Simulation summary

At the RPBE level, Fe$_{3}$InC (Pm$\bar{3}$m, #221) shows a net magnetic moment μ of 0.71 μ_B/atom.

According to AM05, the (0001) surface of corundum-type V2O3 (R-3c) (4.8 Å film) has a net magnetic moment μ of 0.79 μ_B/atom.

According to RPBE, face-centered cubic Co has a net magnetic moment μ of 1.65 μ_B/atom. Experimentally, it has a saturation moment per atom of 1.7 μB (fcc, bulk phase value).

According to PBEsol+U, GdCo3Ni2 (Cmmm) (remark: not the ground state) has a net magnetic moment μ of 1.98 μ_B/atom.

At the vdW-DF level, a (110)-oriented slab of NiAl (about 8 Å thick, with Fe for the outermost Al) shows a net magnetic moment μ of 0.89 μ_B/atom.

According to PBE+U, CrTaO$_{4}$ (I4$_{1}$md, #109) has a net magnetic moment μ of 0.50 μ_B/atom.

At the DFT (LDA) level, the MnCo$_{2}$Ni(110) surface (Pmm2, #25) (8.2 Å film) shows a net magnetic moment μ of 1.68 μ_B/atom.

According to DFT (LDA), Ag$_{3}$Cr$_{3}$SeS$_{2}$Te$_{3}$ (Cm, #8) has a net magnetic moment μ of 0.75 μ_B/atom.

According to DFT-PBEsol, Cu$_{2}$TiCr$_{3}$S$_{8}$ (R$\bar{3}$m, #166) has a net magnetic moment μ of 0.57 μ_B/atom.

According to DFT (r2SCAN), FeCo$_{5}$ (P$\bar{6}$m2, #187) has a net magnetic moment μ of 1.90 μ_B/atom.

At the rSCAN level, CrMoB$_{4}$ (Immm, #71) shows a net magnetic moment μ of 0.34 μ_B/atom.

At the DFT-PBEsol level, the bcc Fe(110) surface (7.9 Å film) shows a net magnetic moment μ of 2.32 μ_B/atom.

At the DFT (r2SCAN) level, RuPtAuCu (Pmm2) (remark: doubtful) shows a net magnetic moment μ of 0.39 μ_B/atom.

According to DFT-PBE, the FeBC(10$\bar{1}$0) surface (P6$_{3}$mc, #186) (9.4 Å film) (remark: doubtful: the cells may differ in a second way, such as a distortion that only some of them made, so their differences needn't come from the stated change) has a net magnetic moment μ of 0.87 μ_B/atom.

According to DFT-PBE, alpha-NaFeO2 (R-3m) (remark: not the ground state) has a net magnetic moment μ of 1.24 μ_B/atom. In experiments on NaFeO2 (R-3m), the saturation moment per atom is 1.25 μB (in a saturating field, pulsed-field magnetization to 25 T).

According to DFT-PBEsol, a (100) film of AlCu (about 11 Å thick, with Ti for the outermost Al) has a net magnetic moment μ of 0.23 μ_B/atom.

At the RPBE level, Ir2Co3 (C2/m) shows a net magnetic moment μ of 1.08 μ_B/atom.

According to DFT (LDA), Cu3Au-type PtNi$_{3}$ has a net magnetic moment μ of 0.56 μ_B/atom. In the lab, it shows a saturation moment per atom of 0.38 μB (Cu3Au type (L1_2), ordered, annealed, ordered; extrapolated to 0 K).

According to PBE+D3(BJ), V$_{2}$O$_{2}$ClBr (Pmm2, #25) has a net magnetic moment μ of 0.67 μ_B/atom.

According to DFT-PBE, the TiMoFe$_{2}$(110) surface (P4/mmm, #123) (8.3 Å film) has a net magnetic moment μ of 0.39 μ_B/atom.

According to BLYP, a freestanding sheet of MnAsS$_{3}$ (remark: not the ground state) has a net magnetic moment μ of 0.40 μ_B/atom.

According to DFT-PBEsol, the CoNiCu(11$\bar{2}$0) surface (P3m1, #156) (6.2 Å film) has a net magnetic moment μ of 0.82 μ_B/atom.

According to LDA+U, a freestanding sheet of MnC2O6 (P21/c) (thickness 1 layer) has a net magnetic moment μ of 0.33 μ_B/atom.

At the DFT (LDA) level, the Fe$_{3}$CoPtNi(11$\bar{2}$0) surface (P3m1, #156) (6.0 Å film) (remark: doubtful) shows a net magnetic moment μ of 1.80 μ_B/atom.

At the LDA (VWN)+U level, CdCl2-type MnCl$_{2}$ (remark: not the ground state) shows a net magnetic moment μ of 1.67 μ_B/atom.

At the DFT-PBEsol level, the CoPtAgAl(110) surface (F$\bar{4}$3m, #216) (4.3 Å film) (remark: doubtful) shows a net magnetic moment μ of 0.35 μ_B/atom.

At the DFT (LDA) level, a sheet of TiCrCl6 shows a net magnetic moment μ of 0.50 μ_B/atom.

At the optB88-vdW level, YTiO3 (R3c) shows a net magnetic moment μ of 0.20 μ_B/atom. When YTiO3 (phase not stated) is measured, the saturation moment per atom is 0.168 μB (4.2 K, b and c are easy axes, magnetization).

According to DFT-PBE, Fe$_{3}$Sn (P6$_{3}$/mmc, #194) has a net magnetic moment μ of 1.71 μ_B/atom. In experiments on Fe3Sn (P63/mmc), the saturation moment per atom is 1.7 μB (single crystal, 2 K, SQUID magnetometry).

At the DFT-PBEsol level, the CoFe(100) surface (Cmmm, #65) (8.3 Å film) shows a net magnetic moment μ of 2.20 μ_B/atom.

At the DFT (LDA) level, cubic Mn$_{3}$Ga (Fm$\bar{3}$m, #225) (remark: not the ground state) shows a net magnetic moment μ of 0.00 μ_B/atom. In experiments on Mn3Ga (cubic D0_3, Fm-3m), the saturation moment per atom is 0.133 μB (film, 300 K, on V-buffered MgO, possible atomic disorder).

At the DFT-PBE level, RuRhCo2 (P4/mmm) shows a net magnetic moment μ of 0.64 μ_B/atom.